Computed values

ScMn2Zn4 (I4/mmm) by HISS (remark: not the ground state) -> theoretical electronic band gap 0.00 eV
RbRuF6 (R-3m) by PBEsol0 -> theoretical electronic band gap 4.36 eV
PbPdI₆ (R-3m) by HSE06 -> theoretical electronic band gap 0.00 eV
CuAu-ordered GaP₀.₅As₀.₅ by LDA -> theoretical electronic band gap 0.87 eV [experiment: GaP0.5As0.5 (alloy, F-43m): band gap = 2.05 eV]
FeC₆Ge₂N₆ (P-3) by RS-DDH (remark: doubtful: the cell's symmetry or starting geometry may have kept it from a lower structure) -> theoretical electronic band gap 5.89 eV
Ti3ZrRu4 (C2/m) by HSE06 -> theoretical electronic band gap 0.00 eV
Al₂Ba₂O₅ (P4/mmm) by HSE06 -> theoretical electronic band gap 2.69 eV
C₆H₁₂N₃OP (R3m), at 8 GPa by r²SCAN -> theoretical electronic band gap 4.49 eV
V₃S₅Se (P3m1) by optB86b-vdW+SOC -> theoretical electronic band gap 0.00 eV
carbon monoxide (CO) (Pnma) by PBE0-1/3 -> theoretical electronic band gap 9.32 eV
yuanjiangite (SnAu), -1% biaxial strain in the (0001) plane by PBEsol+D3(BJ) -> theoretical electronic band gap 0.00 eV [experiment: unstrained SnAu (B8_1, P63/mmc): band gap = 0 eV (a metal, no gap)]
double perovskite strontium aluminum tantalate, +2% uniaxial strain along [110] by HSE06 -> theoretical electronic band gap 4.70 eV
ZrTeFI (P1) by rVV10 -> theoretical electronic band gap 0.69 eV
ScTiNi (Pnma) by HSE12s -> theoretical electronic band gap 0.00 eV
LiKCsSb (P2₁/m) by LDA -> theoretical electronic band gap 0.96 eV
silver aluminum selenide (AgAlSe₂) (R3m) by r²SCAN -> theoretical electronic band gap 0.00 eV [experiment: AgAlSe2 (I-42d): band gap = 2.55 eV]
CsH₅P₂O₈ (P-1), -1.5% biaxial strain in the (100) plane by HSE06 -> theoretical electronic band gap 7.68 eV
V₂La₃N₆ (I4/mmm) by AM05 -> theoretical electronic band gap 0.00 eV
Rb2Al2BiAsH2 (Pm), -1.6% uniaxial strain along [010] by r²SCAN -> theoretical electronic band gap 1.70 eV
CSe2 (Pbcn) by evGW0@PBEsol -> theoretical electronic band gap 4.72 eV
Al₆Ag₂NiMo (Amm2), -1% uniaxial strain along [100] by PBEsol -> theoretical electronic band gap 0.00 eV
In3GaTeSe2S (P2/m), +1.5% shear strain between [100] and [010] by HSE06+D3 -> theoretical electronic band gap 1.19 eV
PtSn₃S₇Te (R3m) by HSE06 -> theoretical electronic band gap 1.09 eV
LaNiAs (P63/mmc), on the lattice of LaNiSb by r²SCAN -> theoretical electronic band gap 0.00 eV
Ga₇Ti (Fm-3m), -1% biaxial strain in the (001) plane by HSEsol -> theoretical electronic band gap 0.00 eV
V6AlSn (P3) by HSE06 -> theoretical electronic band gap 0.00 eV
HfZr2Se6 (P-31c), +1% biaxial strain in the (0001) plane by HSE06+D3(BJ) -> theoretical electronic band gap 1.06 eV
Sb₄MnSe₈ (R-3m), +0.8% biaxial strain in the (0001) plane by HSE06 -> theoretical electronic band gap 0.00 eV
MgHg₃CdTe₅ (R3m), at 6 GPa by PBEsol (remark: doubtful: the gap is so narrow that the bands may be crossed or inverted) -> theoretical electronic band gap 0.06 eV
W₂NbS₃Te₃ (Cm), -1.2% biaxial strain in the (100) plane by optB88-vdW -> theoretical electronic band gap 0.00 eV
SnPbAs2 (R3m), on the lattice of SnSbAs2 by r2SCAN+rVV10 -> theoretical electronic band gap 0.00 eV
Pt₁₄NbTi (P-1) by r2SCAN+rVV10 -> theoretical electronic band gap 0.00 eV